Calculated properties

Calculations on Sr2TiMoO6 (I4/m) with PBEsol+U yield a net magnetic moment μ of 0.2 μ_B/atom.

Calculations on Gd2LaNi9 (R-3m, #166) with PBE+U yield a net magnetic moment μ of 1.1 μ_B/atom.

With DFT-r2SCAN, we obtain for LiZnMnF6 (P321, #150) a net magnetic moment μ of 0.4 μ_B/atom.

With DFT-PBEsol, we obtain for NiCoAl (F-43m, #216) a net magnetic moment μ of 0.4 μ_B/atom.

With DFT-r2SCAN, we obtain for Ce3In (Pm-3m) a net magnetic moment μ of 1.0 μ_B/atom.

Calculations on MgCu3O4 (P-43m) with vdW-DF2 yield a net magnetic moment μ of 0.0 μ_B/atom.

With DFT-r2SCAN, we obtain for VNbO4 (Cm, #8) a net magnetic moment μ of 0.3 μ_B/atom.

Calculations on FeMnSSe (R3m, #160) (on the lattice of MgMnSSe) with DFT-PBE yield a net magnetic moment μ of 2.0 μ_B/atom.

Calculations on GaCuInO4 (R3m) (at 7.5 GPa) with DFT (LDA) yield a net magnetic moment μ of 0.1 μ_B/atom.

Calculations on Na4AuCoO5 (Cmcm, #63) with PBE+U yield a net magnetic moment μ of 0.0 μ_B/atom.

With DFT-PBE, we obtain for thulium nitride (TmN) (Fm-3m, #225) (+1.2% shear strain between [001] and [110]) a net magnetic moment μ of 1.0 μ_B/atom.

Calculations on post-perovskite calcium iridate (-0.5% biaxial strain in the (001) plane) with DFT-PBE yield a net magnetic moment μ of 0.2 μ_B/atom. When unstrained CaIrO3 (Cmcm) is measured, the saturation moment per atom is 0.008 μB (polycrystal, 5 K, SQUID magnetometry).

Calculations on RuBi2FeO6 (C2/m) with SCAN (remark: doubtful) yield a net magnetic moment μ of 0.3 μ_B/atom.

Calculations on infinite-layer CaCoO2 (P4/mmm, #123) with DFT-PBEsol yield a net magnetic moment μ of 0.4 μ_B/atom.

Calculations on MnTa2NbO8 (Imm2, #44) with DFT-r2SCAN (remark: not the ground state) yield a net magnetic moment μ of 0.3 μ_B/atom.

With PBE+D3(BJ), we obtain for HfZrVTe6 (P3m1, #156) a net magnetic moment μ of 0.1 μ_B/atom.

Calculations on Mn2Sb (P4/nmm) (spins alternating (100) planes) with DFT-r2SCAN yield a net magnetic moment μ of 0.0 μ_B/atom. In the lab, Mn2Sb (tetragonal, P4/nmm) shows a saturation moment per atom of 0.627 μB.

Calculations on PtPdNi2 (C2/m, #12) with DFT-r2SCAN yield a net magnetic moment μ of 0.6 μ_B/atom.

With DFT (LDA), we obtain for ZrVN2 (P4/mmm, #123) (remark: doubtful) a net magnetic moment μ of 0.0 μ_B/atom.

With DFT-PBE, we obtain for Ta6Cr3Fe3C2 (Imm2, #44) a net magnetic moment μ of 0.2 μ_B/atom.

With DFT-PBEsol, we obtain for rutile VO2 (P42/mnm) a net magnetic moment μ of 0.3 μ_B/atom.

Calculations on Ca3VCAs2 (P-6m2, #187) with DFT-r2SCAN yield a net magnetic moment μ of 0.3 μ_B/atom.

Calculations on CuIn2GeO6 (P-6m2, #187) (+3% biaxial strain in the (11-20) plane) with DFT (LDA) yield a net magnetic moment μ of 0.1 μ_B/atom.

Calculations on CrN (I4/mmm) (+1.2% biaxial strain in the (001) plane) with DFT-PBEsol yield a net magnetic moment μ of 0.0 μ_B/atom.